Computed values

Crystal, Symmetry, System, Functional, Remark, Result, measured
Rb2WCl6, Fm-3m, -, DFT (PBE), -, cell volume per atom 29.5 Å³/atom, "volume 27.42 Å³/atom (293 K, diffraction)"
SrCaRu2O6, P4/mmm, -, DFT (PBE), doubtful, magnetization M 0.35 μB/atom, -
CuTe, -, "2D slab, +4.5% in-plane biaxial strain", r2SCAN meta-GGA, -, density of electronic states g(E) within roughly 0.2 eV on either side of the Fermi level 0.425 states/eV per atom; energy relative to the unstrained structure 22.23 meV/atom; mean in-plane stress (σ_xx + σ_yy)/2 (negative in compression) 2.141 N/m, -
Na2PbO2, C2/c, -, r2SCAN meta-GGA, -, density 4.946 g/cc; mean NN distance 2.195 Å; lattice parameter a 7.440 Å; unit cell dimension b 10.35 Å; c-axis lattice parameter 6.018 Å; β angle of the conventional unit cell 124.3 °, -
Bi2FeAlO6, R3, -, DFT (PBEsol), not the ground state, ΔE_f -1.72 eV/atom, -
Fe3CoPt4Ni4, Pmm2, uniaxial strain ∥ [100]: -1%, DFT (PBE), -, magnetization M 1.25 μB/atom, -
Sr2ZrSnO6, I4/m, on the lattice of Ba2ZrSnO6, DFT (PBE), -, calculated band gap 3.43 eV, -
KNa2Cl3, Immm, -, DFT (PBE), without LO-TO splitting, ω_max(Γ) 200 cm-1, -
Ga5P2As2Sb, I-4m2, biaxially strained by +2.4% in the (001) plane, DFT (PBEsol), -, lattice parameter a 4.104 Å; c-axis lattice parameter 27.60 Å; density 4.873 g/cc; mean NN distance 2.457 Å; minimum distance from As to its nearest neighbors 2.473 Å; longest As–neighbour distance in the first coordination sphere 2.473 Å, -
Na2La2SbCl5, I4/mmm, P = 2 GPa, PBE+D3(BJ), -, cell volume per atom 30.5 Å³/atom, -
GaAl2N3, P3m1, biaxially strained by +0.5% in the (0001) plane, PET-OMAD-S (machine-learned potential), -, cell volume per atom 10.9 Å³/atom, -
NbTi3Si2Ge2, Pmmm, uniaxial strain ∥ [001]: -1.5%, DFT (PBE), -, longest Ge–neighbour distance in the first coordination sphere 2.967 Å; avg. transverse strain ε_T 0.640 %, -
ordered Ta1.5Nb1.5Ge, R32, uniaxial strain ∥ [0001]: -1.5%, DFT (PBEsol), -, calculated band gap 0.00 eV, -
ZrGeO4, I41/a, -, DFT (PBEsol), -, conduction-band effective mass 0.86 m0, -
ordered WSe1.5S0.5, -, "2D slab, uniaxial strain of +1% parallel to the shortest primitive vector", HSE06@PBE, -, calculated smallest direct gap 2.027 eV, -
double perovskite Sr2ZnMoO6, I4/m, -, PET-OMAD-S (machine-learned potential), -, cell volume per atom 12.3 Å³/atom, volume 12.46 Å³/atom (diffraction)
Li2Mn3TaO8, R-3m, -, r2SCAN meta-GGA, -, magnetization M 0.00 μB/atom, -
ordered Na2S0.5Se0.5, P4/mmm, biaxially strained by -1% in the (001) plane, DFT (PBEsol), -, conduction-band effective mass 0.25 m0, -
rutile SnO2, -, biaxially strained by +0.8% in the (001) plane, r2SCAN meta-GGA, -, cell volume per atom 12.2 Å³/atom, unstrained SnO2 (P42/mnm): volume 11.92 Å³/atom (diffraction)
AlB3N4, Pm, -, DFT-LDA, -, calculated smallest direct gap 3.490 eV, -
Ag14Mn2O9, P3, -, r2SCAN meta-GGA, -, maximum local spin moment 4.370 Bohr magnetons, -
Sn2GeC, Pmm2, -, PBE+D3(BJ), -, ΔE_f 0.58 eV/atom, -
NaLaHf2O6, I-42m, at 4 GPa, optB88-vdW, -, calculated band gap 4.24 eV, -
Al2NP, P3m1, -, DFT (PBE), -, elastic modulus C44 51.75 GPa, -